{"compound": "Ni10HgAu", "space_group": "C2/m", "method": "r2SCAN", "remark": "doubtful", "V/N [Å3/atom]": 11.9}
{"compound": "Ca2InSbO6", "space_group": "R3", "method": "PBEsol", "V/N [Å3/atom]": 12.8}
{"compound": "ordered CdS0.5Se0.5", "space_group": "C2/m", "method": "SevenNet-0 (machine-learned potential)", "V/N [Å3/atom]": 22.3}
{"compound": "alpha-BaCu2Se2", "system": "-1.2% (001) biaxial strain", "experiment": "unstrained BaCu2Se2 (Pnma): volume = 21.78 Å³/atom (diffraction)", "method": "PBEsol", "V/N [Å3/atom]": 20.7}